Calculated properties

According to HSE06+D3, CF$_5$NS$_2$ [P-1] (at 4.5 GPa) has a computed minimum direct band gap of 4.558 eV. At the PET-MAD-S 1.6 (machine-learned potential) level, ScNi$_2$Si$_3$ [I4/mmm] (+3% uniaxial strain along [100]) shows an E(ε) − E(0) of 6.925 meV atom⁻¹ and a uniaxial stress (tension positive) of 5.261 GPa. At the DFT-HSE06 level, KRbSe$_2$O$_8$F$_2$ [P1] (-1% biaxial strain in the (010) plane) shows a computed band gap of 5.69 eV. At the DFT-PBEsol level, MnRuRhGa [R3m] (at 12 GPa) shows a lattice parameter a of 4.138 Å, a lattice parameter c of 10.13 Å, a crystal density of 10.89 g/cc, a mean nearest-neighbor separation of 2.525 Å, a shortest Ru nearest-neighbour distance of 2.518 Å and a first-shell Ru bond distance (max.) of 2.540 Å. According to DFT-HSE06, Cs$_2$CdSi [Cmcm] has an effective mass of electrons of 0.38 m₀. At the PBEsol+SOC level, SmCo3B2 [P6/mmm, No. 191] shows a density of states N(E) averaged over approximately E$_F$ ± 0.2 eV of 1.801 states/eV per atom, a max. atomic spin moment m$_s$ of 5.221 μ_B and a max. abs. orbital moment on a single atom of 2.134 μ_B. At the DFT-PBEsol level, Ta7Co6 [R-3m] (+3% uniaxial strain along [0001]) shows an average volume per atom of 14.1 Å^3/atom. Experimentally, unstrained Fe (Im-3m) has a saturation moment per atom of 2.22 μB (magnetization). At the DFT (LDA) level, Fe [Fm-3m] (+2.4% shear strain between [001] and [110]) shows a magnetization M of 0.00 Bohr magnetons per atom. At the rMGGAC level, Mg$_5$Pd$_4$Co [P4/mmm] shows a computed band gap of 0.00 eV. At the DFT-HSE06 level, KRhF6 [R-3] (+2% biaxial strain in the (10-10) plane, other dimensions held) (remark: doubtful: the cells may differ in a second way, such as a distortion that only some of them made, so their differences needn't come from the stated change) shows a computed band gap of 1.88 eV. According to DFT-PBEsol, D019 Fe3Ge [P63/mmc] (spins up-down-up-down) has a mean nearest-neighbor separation of 2.481 Å. According to SevenNet-0 (machine-learned potential), NaBiSTe [R3m] has an average volume per atom of 28.9 Å^3/atom.